Simulation summary

SiH4 (I-43m), -2.4% biaxial strain in the (111) plane, other dimensions held by revPBE0 => calculated smallest direct gap 9.160 eV
Fr2AsOF5 (I4mm), [110] axis strained uniaxially by -1.6% by DFT (PBEsol) => calculated smallest direct gap 3.166 eV
Li2NbVS4 (P-6m2) by DFT (r2SCAN) => calculated smallest direct gap 0.573 eV
Ag2SnCl6 (R-3) by evGW@r²SCAN => calculated smallest direct gap 4.844 eV
Sc2Sn2O7 (C2/m) by B3LYP => calculated smallest direct gap 4.955 eV
C6HI2N3O6 (C2) by r²SCAN+D3(BJ) => calculated smallest direct gap 2.013 eV
BeZn5S4Te2 (R3) by evGW0@r²SCAN => calculated smallest direct gap 2.595 eV, median optical transition energy 6.915 eV
NaMnPO5 (P-1) by DFT (r2SCAN) => calculated smallest direct gap 1.222 eV
Ag3PO4 (P-43n), +2.25% biaxial strain in the (001) plane, other dimensions held by PBE0 => calculated smallest direct gap 2.598 eV, median optical transition energy 10.72 eV
Zn2TiSe4 (I-42m) by evGW0@PBEsol => calculated smallest direct gap 2.992 eV
Mg4CdHgTe6 (P1) by hybrid DFT (HSE06) => calculated smallest direct gap 2.269 eV, hole eff. mass (directional harmonic avg.) 0.352 mₑ
Cs2NaP (P63/mmc), on the lattice of Rb2NaP by DFT (PBEsol) => calculated smallest direct gap 0.827 eV
Ba3ZrTi2O9 (Amm2), under an applied pressure of 12 GPa by GW (G0W0@r²SCAN) => calculated smallest direct gap 3.786 eV
CTe2 (carbon ditelluride) (R-3c) by DD-RSH-CAM => calculated smallest direct gap 2.056 eV
rhombohedral double perovskite Ba2BiSbO6, biaxially strained by +1% in the (0001) plane, cell otherwise fixed by GW (G0W0@HSE06) => calculated smallest direct gap 4.458 eV, median optical transition energy 9.033 eV
Mg2GeO4 (magnesium orthogermanate) (I-42d) by DFT (r2SCAN) => calculated smallest direct gap 3.986 eV [measured: Mg2GeO4 (spinel, Fd-3m): optical gap = 5.1 eV (film, spectroscopic ellipsometry)]
N (elemental nitrogen) (Immm), under an applied pressure of 1.5 GPa by r²SCANh => calculated smallest direct gap 8.918 eV, median optical transition energy 12.98 eV [measured: N2 (Pa-3): optical gap = 8.5 eV (film, 6 K, VUV absorption)]
cubic trihafnium tetranitride, +2.4% axial strain along [111] at fixed cross-section by DFT (r2SCAN) => calculated smallest direct gap 1.385 eV [measured: unstrained Hf3N4 (cubic Th3P4 type, I-43d): band gap = 1.8 eV (nearly direct; spectroscopy combined with theory, soft X-ray spectroscopy)]
Ba2HfSTe2Se (Immm), +0.8% isotropic strain within the (010) plane by DFT (PBEsol) (remark: doubtful: the gap is so narrow that the bands may be crossed or inverted) => calculated smallest direct gap 0.097 eV
LiAg2TaSe4 (P-42m) by DFT (PBEsol) => calculated smallest direct gap 1.627 eV
SnPt3S8 (C2/m) by hybrid DFT (HSE06) => calculated smallest direct gap 2.080 eV
KAg3CdC6N6 (P312) by hybrid DFT (HSE06) => calculated smallest direct gap 3.482 eV
Ge3SeSTe (C2/c) by hybrid DFT (HSE06) => calculated smallest direct gap 0.187 eV
M-yttrium orthoniobate by hybrid DFT (HSE06) => calculated smallest direct gap 5.380 eV [measured: band gap = 4.1 eV (powder, absorption edge and luminescence excitation)]
Au2CoGeS4 (Pmn21), ↑↓↑↓ spin stacking of (001) planes by hybrid DFT (HSE06) => calculated smallest direct gap 1.830 eV, largest local spin magnetic moment μ_spin 2.534 μ_B
Ga2SeS (Cm), -1% uniaxial strain along [100] by r²SCAN+D3(BJ) => calculated smallest direct gap 2.173 eV
Ba4SbTe2I (I4/mmm) by DFT (r2SCAN) => calculated smallest direct gap 0.971 eV
BaCuSbTe3 (P21/m) by hybrid DFT (HSE06) => calculated smallest direct gap 1.108 eV
Cs2TaOBr5 (I4mm), under an applied pressure of 3 GPa by hybrid DFT (HSE06) => calculated smallest direct gap 2.896 eV
C14N2H6SeS (P1), under an applied pressure of 1.5 GPa by HSE06+D3(BJ) => calculated smallest direct gap 2.237 eV
Pb5STe2Se2 (Imm2), +1.5% axial strain along [010] at fixed cross-section by hybrid DFT (HSE06) => calculated smallest direct gap 0.857 eV
HfSnPtSe6 (R3), under an applied pressure of 1 GPa by HSE06+D3 => calculated smallest direct gap 1.856 eV